formula	space group	functional	remark	result	observed
Ti₂ZnSi	Pmmm, orthorhombic	PET-MAD-S 1.6 (machine-learned potential)	-	polycrystalline shear modulus in the Voigt-Reuss-Hill approximation 48.89 GPa; Young's modulus (Voigt–Reuss–Hill average) 129.5 GPa; isotropic Poisson ratio (VRH) 0.324; aggregate compressional wave velocity V_P 5.946 km s⁻¹; v_t (polycrystal) 3.033 km s⁻¹; θ_D^el 412.3 K	-
GaBP2	P3m1	GGA-PBEsol	-	polycrystalline shear modulus in the Voigt-Reuss-Hill approximation 81.89 GPa; Young's modulus (Voigt–Reuss–Hill average) 197.4 GPa; elastic stiffness c11 218.3 GPa; elastic stiffness c12 52.02 GPa; elastic stiffness c13 40.66 GPa	-
MnFeNi	P3m1	MACE-MPA-0 (machine-learned potential)	-	polycrystalline shear modulus in the Voigt-Reuss-Hill approximation 74.09 GPa; Young's modulus (Voigt–Reuss–Hill average) 186.5 GPa; elastic stiffness c11 245.1 GPa; elastic stiffness c12 84.88 GPa; elastic stiffness c13 49.31 GPa; elastic stiffness c33 302.7 GPa	MnFeNi (alloy, Fm-3m): shear modulus 76.1 GPa (293 K)
BaCa5	C2/m	SevenNet-l3i5 (machine-learned potential)	-	polycrystalline shear modulus in the Voigt-Reuss-Hill approximation 6.42 GPa; Young's modulus (Voigt–Reuss–Hill average) 16.73 GPa; isotropic Poisson ratio (VRH) 0.304; aggregate compressional wave velocity V_P 3.322 km s⁻¹; v_t (polycrystal) 1.764 km s⁻¹; θ_D^el 164.6 K	-
MnFe₅	P3̄m1, trigonal	MEAM (force field)	-	polycrystalline shear modulus in the Voigt-Reuss-Hill approximation 83.74 GPa; Young's modulus (Voigt–Reuss–Hill average) 214.3 GPa; elastic stiffness c11 287.9 GPa; elastic stiffness c12 101.7 GPa; elastic stiffness c13 87.97 GPa; elastic stiffness c33 326.0 GPa	-
ordered NbMo₀.₅W₁.₅	P3m1, trigonal	PET-MAD-S 1.6 (machine-learned potential)	-	polycrystalline shear modulus in the Voigt-Reuss-Hill approximation 86.17 GPa; Young's modulus (Voigt–Reuss–Hill average) 223.7 GPa; maximum zone-centre vibrational frequency of the computational cell 233.4 cm^-1; excess enthalpy over a mechanical mixture of P3̄m1 NbMo₂ and P3̄m1 NbW₂ 3.023 meV atom⁻¹	-
ordered Sn₀.₂₅Si₀.₂₅Ge₀.₅	Cm, monoclinic	PET-OMAD-S (machine-learned potential)	-	polycrystalline shear modulus in the Voigt-Reuss-Hill approximation 32.91 GPa; Young's modulus (Voigt–Reuss–Hill average) 83.58 GPa; excess enthalpy over a mechanical mixture of P63mc SiGe and P63mc SnGe 13.77 meV atom⁻¹; isotropic Poisson ratio (VRH) 0.270; calculated Vickers hardness (empirical relation) 4.969 GPa; aggregate compressional wave velocity V_P 4.595 km s⁻¹	-
Pd	Fm-3m	GGA-PBE	-	polycrystalline shear modulus in the Voigt-Reuss-Hill approximation 41.78 GPa; Young's modulus (Voigt–Reuss–Hill average) 115.8 GPa; elastic stiffness c11 200.8 GPa; elastic stiffness c12 154.2 GPa; elastic stiffness c44 61.79 GPa; orientationally averaged unscreened plasma frequency 7.045 eV	shear modulus 44.1 GPa (polycrystal, 293 K), Young's modulus 123 GPa (polycrystal, 293 K), C11 227 GPa (single crystal), C12 176 GPa (single crystal, 300 K), C44 71.7 GPa (single crystal, 300 K, adiabatic), plasma energy 5.67 eV (from infrared Drude fit, optical)
NiSi2	Fm-3m	PET-OMat-S (machine-learned potential)	-	polycrystalline shear modulus in the Voigt-Reuss-Hill approximation 39.30 GPa; Young's modulus (Voigt–Reuss–Hill average) 107.9 GPa; elastic stiffness c11 179.5 GPa; elastic stiffness c12 123.5 GPa; elastic stiffness c44 49.30 GPa	-
TiMoN	I4̄m2, tetragonal	PET-MAD-S 1.6 (machine-learned potential)	-	polycrystalline shear modulus in the Voigt-Reuss-Hill approximation 112.6 GPa; Young's modulus (Voigt–Reuss–Hill average) 291.6 GPa; elastic stiffness c11 484.6 GPa; elastic stiffness c12 138.5 GPa; elastic stiffness c13 178.8 GPa; elastic stiffness c33 255.8 GPa	-
Nb₂MoN₃	Cmcm, orthorhombic	PET-MAD-S 1.6 (machine-learned potential)	-	polycrystalline shear modulus in the Voigt-Reuss-Hill approximation 161.7 GPa; Young's modulus (Voigt–Reuss–Hill average) 401.1 GPa; isotropic Poisson ratio (VRH) 0.240; aggregate compressional wave velocity V_P 7.442 km s⁻¹; v_t (polycrystal) 4.352 km s⁻¹; θ_D^el 656.3 K	-
Bi₂InSbSe₆	Cm, monoclinic	PET-OMat-S+D3(BJ) (machine-learned potential)	-	polycrystalline shear modulus in the Voigt-Reuss-Hill approximation 18.87 GPa; Young's modulus (Voigt–Reuss–Hill average) 48.44 GPa; maximum zone-centre vibrational frequency of the computational cell 192.0 cm^-1; isotropic Poisson ratio (VRH) 0.284	-
ScGe₂SbTe₅	P3m1, trigonal	rVV10	-	polycrystalline shear modulus in the Voigt-Reuss-Hill approximation 21.50 GPa; Young's modulus (Voigt–Reuss–Hill average) 54.97 GPa; elastic stiffness c11 76.98 GPa; elastic stiffness c12 22.62 GPa; elastic stiffness c13 26.95 GPa; elastic stiffness c33 65.71 GPa	-
Ti₂PBr	P6̄m2, hexagonal	SevenNet-l3i5 (machine-learned potential)	doubtful: it relaxed to a cell whose proportions differ from the given one's by over 8%	polycrystalline shear modulus in the Voigt-Reuss-Hill approximation 77.63 GPa; Young's modulus (Voigt–Reuss–Hill average) 188.1 GPa; elastic stiffness c11 185.2 GPa; elastic stiffness c12 55.89 GPa; elastic stiffness c13 77.63 GPa; elastic stiffness c33 186.3 GPa	-
Cs₂PbSnI₃Cl₃	Pmmm, orthorhombic	PET-OMat-S (machine-learned potential)	-	polycrystalline shear modulus in the Voigt-Reuss-Hill approximation 7.57 GPa; Young's modulus (Voigt–Reuss–Hill average) 19.88 GPa; maximum zone-centre vibrational frequency of the computational cell 117.3 cm^-1; isotropic Poisson ratio (VRH) 0.313; aggregate compressional wave velocity V_P 2.622 km s⁻¹; v_t (polycrystal) 1.368 km s⁻¹	-
Ge₃Si₂C	Imm2, orthorhombic	PET-MAD-S 1.6 (machine-learned potential)	-	polycrystalline shear modulus in the Voigt-Reuss-Hill approximation 66.27 GPa; Young's modulus (Voigt–Reuss–Hill average) 162.3 GPa	-
BaSrZrTiO₆	Pmmm, orthorhombic	GGA-PBEsol	-	polycrystalline shear modulus in the Voigt-Reuss-Hill approximation 95.63 GPa; Young's modulus (Voigt–Reuss–Hill average) 242.1 GPa; maximum zone-centre vibrational frequency of the computational cell 782.5 cm^-1	-
In2Ga4As5P	Cm	SevenNet-l3i5 (machine-learned potential)	-	polycrystalline shear modulus in the Voigt-Reuss-Hill approximation 29.71 GPa; Young's modulus (Voigt–Reuss–Hill average) 75.83 GPa; maximum zone-centre vibrational frequency of the computational cell 326.7 cm^-1; excess enthalpy over a mechanical mixture of Cm InGa₂P₃ and Cm InGa₂As₃ -1.535 meV atom⁻¹; isotropic Poisson ratio (VRH) 0.276; calculated Vickers hardness (empirical relation) 4.486 GPa	-
Na₂Mg₂SbP	Cm, monoclinic	MACE-MPA-0 (machine-learned potential)	-	polycrystalline shear modulus in the Voigt-Reuss-Hill approximation 12.12 GPa; Young's modulus (Voigt–Reuss–Hill average) 31.60 GPa; maximum zone-centre vibrational frequency of the computational cell 364.7 cm^-1; excess enthalpy over a mechanical mixture of P63mc NaMgP and P63mc NaMgSb 21.44 meV atom⁻¹; isotropic Poisson ratio (VRH) 0.304; aggregate compressional wave velocity V_P 4.285 km s⁻¹	-
ordered AlAs₀.₅P₀.₅	P4/mmm, tetragonal	GFN1-xTB (tight binding)	-	polycrystalline shear modulus in the Voigt-Reuss-Hill approximation 40.09 GPa; Young's modulus (Voigt–Reuss–Hill average) 104.8 GPa; excess enthalpy over a mechanical mixture of Fm3̄m AlAs and Fm3̄m AlP -42.95 meV atom⁻¹; isotropic Poisson ratio (VRH) 0.307; aggregate compressional wave velocity V_P 6.016 km s⁻¹; v_t (polycrystal) 3.178 km s⁻¹	-
Sb3Al2GaP2As4	Cm	MACE-MPA-0 (machine-learned potential)	-	polycrystalline shear modulus in the Voigt-Reuss-Hill approximation 20.90 GPa; Young's modulus (Voigt–Reuss–Hill average) 55.38 GPa; maximum zone-centre vibrational frequency of the computational cell 349.1 cm^-1; excess enthalpy over a mechanical mixture of Cm Sb₃Ga₃P₂As₄ and Cm Sb₃Al₃P₂As₄ 3.501 meV atom⁻¹; isotropic Poisson ratio (VRH) 0.325; aggregate compressional wave velocity V_P 4.101 km s⁻¹	-
Sn2SiHfO8	Pmmm	MACE-MPA-0 (machine-learned potential)	-	polycrystalline shear modulus in the Voigt-Reuss-Hill approximation 95.83 GPa; Young's modulus (Voigt–Reuss–Hill average) 248.0 GPa; maximum zone-centre vibrational frequency of the computational cell 837.7 cm^-1	-
HfZrSnGeO₈	Pm, monoclinic	SevenNet-l3i5 (machine-learned potential)	-	polycrystalline shear modulus in the Voigt-Reuss-Hill approximation 91.57 GPa; Young's modulus (Voigt–Reuss–Hill average) 237.7 GPa; maximum zone-centre vibrational frequency of the computational cell 748.2 cm^-1; excess enthalpy over a mechanical mixture of P2/m HfSn₂GeO₈ and P2/m HfZr₂GeO₈ -2.417 meV atom⁻¹; isotropic Poisson ratio (VRH) 0.298; aggregate compressional wave velocity V_P 6.874 km s⁻¹	-
Cs4Ag3AuO4	Fmm2	r2SCAN+rVV10	-	polycrystalline shear modulus in the Voigt-Reuss-Hill approximation 10.13 GPa; Young's modulus (Voigt–Reuss–Hill average) 27.05 GPa; maximum zone-centre vibrational frequency of the computational cell 537.9 cm^-1; excess enthalpy over a mechanical mixture of I4/mmm CsAuO and I4/mmm CsAgO -4.402 meV atom⁻¹; isotropic Poisson ratio (VRH) 0.335; aggregate compressional wave velocity V_P 2.630 km s⁻¹	-
FeNiSi₂	P2₁, monoclinic	PET-OMat-S (machine-learned potential)	-	polycrystalline shear modulus in the Voigt-Reuss-Hill approximation 109.8 GPa; Young's modulus (Voigt–Reuss–Hill average) 279.8 GPa; isotropic Poisson ratio (VRH) 0.274; aggregate compressional wave velocity V_P 7.413 km s⁻¹; v_t (polycrystal) 4.136 km s⁻¹; θ_D^el 615.7 K	-
ordered Ga₀.₈Al₀.₂Sb	R3m, rhombohedral	PET-MAD-S 1.6 (machine-learned potential)	-	polycrystalline shear modulus in the Voigt-Reuss-Hill approximation 27.83 GPa; Young's modulus (Voigt–Reuss–Hill average) 70.27 GPa; elastic stiffness c11 91.96 GPa; elastic stiffness c12 30.59 GPa; elastic stiffness c13 24.92 GPa; elastic stiffness c33 98.43 GPa	-
ordered Zn₀.₅Cd₀.₅Te	P4̄m2, tetragonal	vdW-DF-cx	-	polycrystalline shear modulus in the Voigt-Reuss-Hill approximation 17.36 GPa; Young's modulus (Voigt–Reuss–Hill average) 46.65 GPa; excess enthalpy over a mechanical mixture of F4̄3m CdTe and F4̄3m ZnTe 7.103 meV atom⁻¹; isotropic Poisson ratio (VRH) 0.344; aggregate compressional wave velocity V_P 3.603 km s⁻¹; v_t (polycrystal) 1.757 km s⁻¹	-
YAlIn₂N₄	Cmmm, orthorhombic	PW91	-	polycrystalline shear modulus in the Voigt-Reuss-Hill approximation 89.66 GPa; Young's modulus (Voigt–Reuss–Hill average) 227.8 GPa; maximum zone-centre vibrational frequency of the computational cell 573.8 cm^-1; excess enthalpy over a mechanical mixture of Cmmm YAl₃N₄ and Cmmm YIn₃N₄ 45.72 meV atom⁻¹; isotropic Poisson ratio (VRH) 0.270; aggregate compressional wave velocity V_P 6.534 km s⁻¹	-
Al4AsSb3	Cm	SevenNet-0 (machine-learned potential)	-	polycrystalline shear modulus in the Voigt-Reuss-Hill approximation 19.46 GPa; Young's modulus (Voigt–Reuss–Hill average) 51.94 GPa; isotropic Poisson ratio (VRH) 0.334; calculated Vickers hardness (empirical relation) 2.939 GPa; aggregate compressional wave velocity V_P 4.411 km s⁻¹; v_t (polycrystal) 2.202 km s⁻¹	-
Ge₅Si₂C₅	Pm, monoclinic	PET-OMat-S (machine-learned potential)	-	polycrystalline shear modulus in the Voigt-Reuss-Hill approximation 99.55 GPa; Young's modulus (Voigt–Reuss–Hill average) 240.7 GPa; isotropic Poisson ratio (VRH) 0.209; calculated Vickers hardness (empirical relation) 15.03 GPa; aggregate compressional wave velocity V_P 7.399 km s⁻¹; v_t (polycrystal) 4.488 km s⁻¹	-
In₂Ga₂SbP₃	Cmm2, orthorhombic	PET-OMat-S (machine-learned potential)	-	polycrystalline shear modulus in the Voigt-Reuss-Hill approximation 31.98 GPa; Young's modulus (Voigt–Reuss–Hill average) 80.84 GPa; maximum zone-centre vibrational frequency of the computational cell 306.8 cm^-1; excess enthalpy over a mechanical mixture of P4̄3m In₄SbP₃ and P4̄3m Ga₄SbP₃ 18.27 meV atom⁻¹; isotropic Poisson ratio (VRH) 0.264; calculated Vickers hardness (empirical relation) 4.829 GPa	-
Ga₂Al₂GeO₈	C2/m, monoclinic	MACE-MPA-0+D3(BJ) (machine-learned potential)	-	polycrystalline shear modulus in the Voigt-Reuss-Hill approximation 87.10 GPa; Young's modulus (Voigt–Reuss–Hill average) 220.0 GPa; isotropic Poisson ratio (VRH) 0.263; aggregate compressional wave velocity V_P 7.477 km s⁻¹; v_t (polycrystal) 4.242 km s⁻¹; θ_D^el 643.3 K	-